First-principles data

[PBEsol] VRh₆Al [P4/mmm], Al_V[0], 32-atom supercell: electronic DOS in a window of about ±0.4 eV centered on the Fermi energy = 0.863 states/eV per atom
[HISS+SOC] Rb2MgHF3 [Immm], (100) surface, 6.1 Å film: ionization energy = 5.7 eV
[HSE06] ScZr₄Co₅ [P4/mmm], (110) facet, film thickness 8.9 Å: magnetic moment per atom = 0.4 μ_B/atom
[HSE12s] Ba₂Ca₃Ag₂ [C2/m], (110) facet, film thickness 8.4 Å: calculated band gap = 0.0 eV
[r2SCAN] Lu₂Si₂O₇ [P2₁/c]: V/N = 12 Å^3/atom [observed: Lu2Si2O7 (C2/m): volume = 12.51 Å³/atom (293 K, diffraction)]
[HSE12s] CsRbHCl [R3m], (112̄0) facet, film thickness 4.5 Å: calculated Eg^dir = 3.666 eV
[HSE06] ordered In₀.₄Al₀.₆N [C2]: calculated band gap = 3.0 eV
[r2SCAN] TiPdNiSn [F-43m], neutral Ni-on-Pd antisite, 32-atom cell: electronic DOS in a window of about ±0.4 eV centered on the Fermi energy = 0.610 states/eV per atom
[r2SCAN] Ti₅Te₄ [I4/m], Cu_Ti (12-fold site), on 1 of 15 sublattice sites: lattice parameter a = 10.11 Å, c = 3.826 Å, average distance from the dopant site to its 12 nearest neighbors = 2.874 Å, relative change in mean atomic volume = 0.172 %
[r2SCAN] In₆TeS₂Se₃, nanosheet (remark: doubtful): EA = 4.2 eV
[HSE06] AcScTeO₆ [P312], (112̄0) facet, film thickness 10.7 Å: avg. NN distance rNN = 1.956 Å, distance between the top and bottom atomic planes of the slab = 9.883 Å, minimum atomic pair distance r_min = 1.815 Å
[r²SCAN+D3(BJ)] ZrF4 [I41/amd], Ta substituting for Zr, 1 in 8: total spin moment ms of the cell = 1 μ_B, largest atomic spin magnetic moment = 0.563 μ_B
[HSE06] Rb₂MgFeH₆ [P3̄m1], (112̄0) facet, film thickness 6.0 Å: ionization energy = 3.6 eV
[r2SCAN] Ru₃CuAl₈ [Immm], (010) facet, film thickness 4.2 Å: surface energy γ = 1.7 J m⁻²
[HSE06] NbV₂C₂ [R3̄m]: calculated band gap = 0.0 eV
[PBEsol] Co₂PtAl₃, (110)-oriented film, ~8 Å thick, indexed on the ordered crystal's axes, outermost Al replaced by Ga: electronic DOS in a window of about ±0.2 eV centered on the Fermi energy = 0.664 states/eV per atom, near-EF spin polarization = -24.91 %, largest atomic spin magnetic moment = 0.787 μ_B